Crystal, Symmetry, Case, Functional, Remark, Result, lab value
L12 Ni3Pd, -, -, EAM (force field), -, bulk modulus B 157 GPa, -
GaAlAsSb, No. 26, (100) in-plane biaxial strain of +1%, DFT-LDA, -, E_strained − E_unstrained 2.142 meV per atom; mean in-plane normal stress in the tension-positive convention 1.335 GPa, -
Hf6TeSe3, No. 38, -, optB88-vdW, doubtful: it includes the strain energy of another functional's geometry, formation energy referenced to the I4/mmm phases of Hf3Te2 and Hf3Se2 4.188 meV per atom, -
Cd6Zn2SSe7, No. 156, "under biaxial strain of +4.5% in the (0001) plane, other dimensions fixed", HISS, -, calculated band gap 1.9 eV, -
WC-type zirconium monotelluride, -, (10-10) in-plane biaxial strain of +1.6%, hybrid DFT (HSE06), without LO-TO splitting, ω_max(Γ) 206 cm^-1, -
Pd2Pt3Ag4 intermetallic, No. 42, -, DFT (r2SCAN), -, volume per atom 16 Å^3/atom, -
CsGaSbH, No. 156, -, AFQMC, -, cohesive energy 2.650 eV per atom, -
ScInGaAl intermetallic, No. 47, -, hybrid DFT (HSE06), -, elastic Debye temperature θ_D 334.3 K, -
BiSeBr, P63mc, +1.5% biaxial strain in the (0001) plane, DFT-LDA, -, E_strained − E_unstrained 2.500 meV per atom; mean in-plane normal stress in the tension-positive convention 0.921 GPa, -
ZnAlBO4, No. 82, external pressure of 8 GPa, DFT (PBEsol), -, volume per atom 10 Å^3/atom, -
Al2PSb, P3m1, +1.5% uniaxial strain along [11-20], PET-OMat-S (machine-learned potential), -, volume per atom 25 Å^3/atom, -
silver iron indium oxide Ag2FeInO4, No. 12, -, DFT (PBEsol), -, enthalpy of formation -0.9 eV per atom, -
vanadium germanide V5Ge, No. 65, external pressure of 15 GPa, hybrid DFT (HSE06), -, lowest optical phonon frequency at Γ (imaginary shown as negative) 151.2 cm^-1, -
W2MoCr intermetallic, No. 225, cell parameters taken from V2MoCr, LAK, -, magnetic moment per atom 0.1 Bohr magnetons per atom, -
AlB5P5As, No. 6, "[010] axis strained by +2%, remaining dimensions unchanged", hybrid DFT (HSE06), -, calculated band gap 0.8 eV, -
In4N3P, No. 215, -, DFT (PBEsol), -, calculated band gap 0.0 eV, -
sodium calcium phosphide NaCaP, No. 189, -, DFT-LDA, -, hole effective mass (harmonic mean over directions) 0.434 m₀; Voigt–Reuss–Hill shear modulus 35.93 GPa; aggregate Young's modulus Y (VRH) 86.98 GPa; elastic constant C11 92.63 GPa; elastic constant C12 26.76 GPa, -
PbAl2ZrO6, P-3m1, -, DFT (PBEsol), -, enthalpy of formation -2.6 eV per atom, -
BaCF, No. 12, (001) in-plane biaxial strain of +1.2%, hybrid DFT (HSE06), -, calculated band gap 4.6 eV, -
SeO2, P42/mbc, -, r²SCAN+D3(BJ), -, volume per atom 15 Å^3/atom, "volume 14.58 Å³/atom (139 K, diffraction)"
chalcopyrite CuBS2, -, "under biaxial strain of +3% in the (110) plane, other dimensions fixed", GW (G₀W₀@HSE06), -, calculated band gap 2.9 eV, "CuBS2 (I-42d): optical gap 3.61 eV (at an unstated temperature, by diffuse reflectance, on a powder)"
CuIn3N2S2, No. 115, -, TM, -, volume per atom 18 Å^3/atom, -
potassium cadmium indium telluride KCd2InTe4, No. 121, -, hybrid DFT (HSE06), -, volume per atom 39 Å^3/atom, -
Heusler TiNi2Ga, Fm-3m, -, DFT (r2SCAN), -, DOS near E_F (about ±0.2 eV) 0.795 states/eV per atom; average Fermi velocity 2.904 10⁵ m/s, -
Cs5HBr4, I4/m, -, DFT (PBEsol), -, "relative permittivity ε_r (electronic contribution, averaged over directions) 2.733; n_avg (long-wavelength limit, mean over directions) 1.653; extraordinary minus ordinary refractive index -0.001", -
SnSi6C, No. 156, -, GFN1-xTB (tight binding), -, lowest optical phonon frequency at Γ (imaginary shown as negative) -37.68 cm^-1, -
TaPd intermetallic, No. 129, +1.6% [100] uniaxial strain, hybrid DFT (HSE06), -, volume per atom 16 Å^3/atom, -
HgZn3SeTe3, No. 25, -, hybrid DFT (HSE06), -, lattice parameter a 4.337 Å; unit-cell edge length b 8.716 Å; c-axis length 6.110 Å; mass density 6.173 g/cm3; mean nearest-neighbor separation 2.607 Å; average distance from Te to its 4 nearest neighbors 2.707 Å, -
indium aluminum nitride In2AlN3, No. 119, "under biaxial strain of +1.5% in the (001) plane, other dimensions fixed", WC, -, calculated lowest direct band-gap energy E_dir 0.482 eV, -
TiRh2In intermetallic, No. 225, -, PBEsol+D3(BJ)-ATM, -, volume per atom 15 Å^3/atom, -
hafnium thorium chloride HfThCl8, No. 119, (110) in-plane biaxial strain of +1%, hybrid DFT (HSE06), -, calculated band gap 4.7 eV, -
sodium tin arsenide NaSnAs, No. 156, -, vdW-DF, doubtful, electron effective mass 0.22 m₀, -